First-principles data

Compound  Space group  Case  Method  Remark  Result  lab value
ordered Co<sub>2</sub>Hf<sub>0.5</sub>Zr<sub>0.5</sub>Si<sub>2</sub>  Cmmm  under +2.25% shear between [001] and [100]  PBEsol  -  density of states within about 0.2 eV of the Fermi energy 0.525 states/eV per atom; energy difference ΔE with respect to the unstrained lattice 1.982 meV per atom; τ<sub>shear</sub> 2.152 GPa  -
CoZnSn8  C222  -  PET-OMat-S (machine-learned potential)  without LO-TO splitting  top zone-centre optical mode 184 cm⁻¹  -
WGe  P-6m2  -  PBEsol  -  density of states within about 0.2 eV of the Fermi energy 0.294 states/eV per atom; mean magnitude of the group velocity on the Fermi surface 4.916 10⁵ m/s  -
potassium metaniobate  P4mm  [110] axis strained uniaxially by -2.25%  r2SCAN  -  computed band gap E<sub>g</sub> 2.03 eV  -
ordered Hf<sub>0.25</sub>Ti<sub>0.75</sub>Si  Pmc2<sub>1</sub>  -  RPBE  doubtful: it includes the strain energy of another functional's geometry  E − E(Pm ordering) 6.522 meV per atom  -
Ru<sub>2</sub>NiSi<sub>6</sub>  Immm  -  PBE  -  ΔH<sub>f</sub> -0.36 eV per atom  -
Sr<sub>2</sub>AgGaO<sub>4</sub>  P4/mmm  under +3% shear between [110] and [001]  PBE+D3(BJ)  -  computed band gap E<sub>g</sub> 1.35 eV  -
SnS2  -  sheet  HSE06@PBE  -  computed E<sub>g</sub>^dir 2.622 eV  -
calcium iridate  Cmcm  -  RPBE  -  magnetic moment 0.10 μ_B/atom  saturation moment per atom = 0.008 μB (polycrystal, 5 K, SQUID magnetometry)
3C-carborundum  F-43m  [001] axis strained uniaxially by -2.4%  PBEsol  -  hole conductivity effective mass (directional harmonic mean) 0.514 m₀; energy difference ΔE with respect to the unstrained lattice 5.818 meV per atom; uniaxial stress (+ tensile, − compressive) -7.286 GPa  unstrained SiC (3C, F-43m): hole mass = 0.45 m_e
Ta2Si  I4/mcm  +1% biaxial strain in the (001) plane  PET-OMAD-S (machine-learned potential)  -  atomic volume 16.0 Å3/atom  -
tetragonal zirconium(IV) oxide  -  [100] axis strained uniaxially by +0.8%  rigid-ion Morse (force field)  -  atomic volume 11.0 Å3/atom  unstrained ZrO2 (P42/nmc): volume = 11.16 Å³/atom (diffraction)
OsFeNi<sub>6</sub>  C2/m  +1.5% biaxial strain parallel to (001)  MACE-MPA-0 (machine-learned potential)  -  energy difference ΔE with respect to the unstrained lattice 5.923 meV per atom; average in-plane normal stress (+ tensile, − compressive) 5.312 GPa  -
InGaO<sub>3</sub>  R32  -1.5% biaxial strain parallel to (11-20)  PBE  -  cell length a 5.303 Å; c lattice constant 13.91 Å; crystallographic density D<sub>x</sub> 6.746 g/cm^3; mean nearest-neighbour (NN) spacing 2.037 Å; shortest bond length from Ga to its first coordination sphere 1.978 Å; longest Ga–X distance (X = first-shell neighbor) 2.101 Å  -
Fe<sub>2</sub>RhCoAl<sub>4</sub>  P4/mmm  -  RPBE  doubtful: it includes the strain energy of another functional's geometry  ΔH<sub>f</sub> -0.54 eV per atom  -
In<sub>3</sub>Se<sub>2</sub>S  Cm  -  PBE+D3(BJ)  -  atomic volume 28.3 Å3/atom  -
aluminium triiodide  -  2D slab  PBE  -  electron affinity 3.81 eV  -
In<sub>2</sub>MnSnTe<sub>4</sub>  I-42m  -  PET-OMat-S (machine-learned potential)  -  ΔH<sub>f</sub> -0.17 eV per atom  -
γ′-TaCo<sub>3</sub>  -  under an applied pressure of 5 GPa  r2SCAN  doubtful: it includes the strain energy of another functional's geometry  enthalpy relative to the R-3m phase 0.90 meV per atom  -
ordered BaZr<sub>0.5</sub>Ti<sub>0.5</sub>O<sub>3</sub>  P4mm  [100] axis strained uniaxially by -2%  PET-MAD-S 1.6 (machine-learned potential)  -  lowest Γ-point phonon frequency excluding acoustic modes (imaginary reported as negative) 93.42 cm⁻¹  -
W3Re  Immm  -  PBEsol  -  lowest Γ-point phonon frequency excluding acoustic modes (imaginary reported as negative) 106.2 cm⁻¹  -
Ti<sub>4</sub>C<sub>3</sub>  R-3m  -3% biaxial strain parallel to (10-10)  PET-OMAD-S (machine-learned potential)  -  energy difference ΔE with respect to the unstrained lattice 13.98 meV per atom; average in-plane normal stress (+ tensile, − compressive) -6.137 GPa  -
WSSe  P-6m2  -  LDA  -  atomic volume 18.3 Å3/atom  -
iron palladium  Pm-3m  -  rSCAN  not the ground state  density of states within about 0.2 eV of the Fermi energy 1.078 states/eV per atom; mean magnitude of the group velocity on the Fermi surface 3.323 10⁵ m/s; spin polarisation of the electronic states near the Fermi level -75.89 %; largest on-site spin moment 3.262 Bohr magnetons  FePd (CuAuI type, P4/mmm): ordered moment = 2.85 μB (for Fe)